Cd4HgS5 (Cm) by Stillinger-Weber (force field) → lowest optical phonon frequency at Γ (imaginary shown as negative) 73.90 cm⁻¹
Al2 Nb1 Ru4 Ti1 (#166) by PBE → lowest optical phonon frequency at Γ (imaginary shown as negative) 140.2 cm⁻¹
Mg2SiO4 (Fd-3m), +1.8% shear strain between [001] and [110] by rigid-ion Morse (force field) → lowest optical phonon frequency at Γ (imaginary shown as negative) 224.7 cm⁻¹
Ag2 Hg1 (#191), in the Ag$_2$Bi lattice by MACE-MPA-0 (machine-learned potential) → lowest optical phonon frequency at Γ (imaginary shown as negative) -47.75 cm⁻¹
Al4 In4 N1 P7 (#8) by SevenNet-0 (machine-learned potential) → lowest optical phonon frequency at Γ (imaginary shown as negative) 47.11 cm⁻¹
rutile-type zinc difluoride by PET-OMAD-S (machine-learned potential) → lowest optical phonon frequency at Γ (imaginary shown as negative) -42.41 cm⁻¹
Ba1 Hf2 O6 Pb1 (#123) by MACE-MPA-0 (machine-learned potential) → lowest optical phonon frequency at Γ (imaginary shown as negative) -86.68 cm⁻¹
ordered AlSb$_{0.25}$As$_{0.75}$ (#215), under biaxial strain of +1.5% in the (001) plane by MACE-MPA-0+D3(BJ) (machine-learned potential) → lowest optical phonon frequency at Γ (imaginary shown as negative) 84.95 cm⁻¹
ordered Cs$_{0.5}$Na$_{0.5}$F (#123) by PBEsol → lowest optical phonon frequency at Γ (imaginary shown as negative) -165.9 cm⁻¹
cubic calcium fluoride, +0.75% strain applied along the [110] axis by r²SCAN → lowest optical phonon frequency at Γ (imaginary shown as negative) 264.1 cm⁻¹
HfPtSi2 (Pmmm) by PET-MAD-S 1.6 (machine-learned potential) (remark: doubtful) → lowest optical phonon frequency at Γ (imaginary shown as negative) 49.17 cm⁻¹
matlockite-type SrFCl, under biaxial strain of +1.2% in the (001) plane by PBEsol → lowest optical phonon frequency at Γ (imaginary shown as negative) 104.5 cm⁻¹, mean high-frequency relative permittivity 2.977, orientationally averaged refractive index in the long-wavelength limit 1.725, birefringence n$_∥$ − n$_⊥$ relative to the optic axis -0.016 [observed: unstrained SrFCl (P4/nmm): refractive index 1.63 (at 589 nm, along c, grain immersion in white light); unstrained SrFCl (P4/nmm): electronic permittivity 2.71 (in the basal plane)]
layered LiCoO2 (R-3m) by PBEsol → lowest optical phonon frequency at Γ (imaginary shown as negative) 247.2 cm⁻¹
ordered PbS$_{0.5}$Se$_{0.5}$ (#166), +3% shear, axes [1$\bar{1}$00] and [0001] by MACE-MPA-0 (machine-learned potential) → lowest optical phonon frequency at Γ (imaginary shown as negative) 15.13 cm⁻¹
antimony tritelluride (Sb$_2$Te$_3$) (#166), under biaxial strain of +1.5% in the (0001) plane by PET-MAD-S 1.6+D3(BJ) (machine-learned potential) → lowest optical phonon frequency at Γ (imaginary shown as negative) 50.15 cm⁻¹
Nb1 S4 Sb1 (#187), under biaxial strain of +1% in the (0001) plane by PBE+D3(BJ) → lowest optical phonon frequency at Γ (imaginary shown as negative) 24.25 cm⁻¹
In2 P3 Tl1 (#156), +1.5% strain applied along the [1$\bar{1}$00] axis by PBEsol → lowest optical phonon frequency at Γ (imaginary shown as negative) 37.40 cm⁻¹
In1 O3 Ti1 (#161) by PET-OMat-S (machine-learned potential) → lowest optical phonon frequency at Γ (imaginary shown as negative) -155.4 cm⁻¹
half-Heusler MgCuBi by PBEsol → lowest optical phonon frequency at Γ (imaginary shown as negative) 144.0 cm⁻¹
Cr1 Mg1 O4 V1 (#74) by PET-OMat-S (machine-learned potential) → lowest optical phonon frequency at Γ (imaginary shown as negative) 180.8 cm⁻¹
Al3 N2 P1 (#36) by MACE-MPA-0 (machine-learned potential) → lowest optical phonon frequency at Γ (imaginary shown as negative) 155.9 cm⁻¹
trigonal tellurium, -3% strain applied along the [1$\bar{1}$00] axis by PBE+D3(BJ) → lowest optical phonon frequency at Γ (imaginary shown as negative) 76.86 cm⁻¹
ordered W$_{0.5}$Mo$_{0.5}$SSe (#187), under biaxial strain of -3% in the (0001) plane by GFN1-xTB (tight binding) (remark: doubtful: it relaxed to a cell whose proportions differ from the given one's by over 8%) → lowest optical phonon frequency at Γ (imaginary shown as negative) 28.39 cm⁻¹
zirconium trialuminide (ZrAl$_3$) (#221), in the RhAl$_3$ lattice by MACE-MPA-0 (machine-learned potential) → lowest optical phonon frequency at Γ (imaginary shown as negative) 287.2 cm⁻¹
rutile SnO2 (P42/mnm), +1.5% uniaxial strain along [100] by PW91 → lowest optical phonon frequency at Γ (imaginary shown as negative) 114.7 cm⁻¹
ordered In$_{0.5}$Ga$_{0.5}$Se (#160), +1.5% strain applied along the [1$\bar{1}$00] axis by rev-vdW-DF2 → lowest optical phonon frequency at Γ (imaginary shown as negative) 44.36 cm⁻¹
In2 N1 P1 (#115) by MACE-MPA-0 (machine-learned potential) → lowest optical phonon frequency at Γ (imaginary shown as negative) 77.80 cm⁻¹
ordered AlP$_{0.375}$As$_{0.625}$ (#3) by MACE-MPA-0+D3(BJ) (machine-learned potential) → lowest optical phonon frequency at Γ (imaginary shown as negative) 91.66 cm⁻¹
ordered W$_{0.5}$Mo$_{0.5}$GeSi (#99) by PET-OMat-S (machine-learned potential) → lowest optical phonon frequency at Γ (imaginary shown as negative) 131.1 cm⁻¹
Bi1 Lu1 O1 S2 (#129) by r2SCAN+D3(BJ) → lowest optical phonon frequency at Γ (imaginary shown as negative) 24.74 cm⁻¹
hcp gold (#194), +5.4% shear, axes [1$\bar{1}$00] and [0001] by PBE → lowest optical phonon frequency at Γ (imaginary shown as negative) 30.40 cm⁻¹
Br2 Li4 S2 Sr1 (#123) by PBE → lowest optical phonon frequency at Γ (imaginary shown as negative) 33.25 cm⁻¹, mean high-frequency relative permittivity 3.444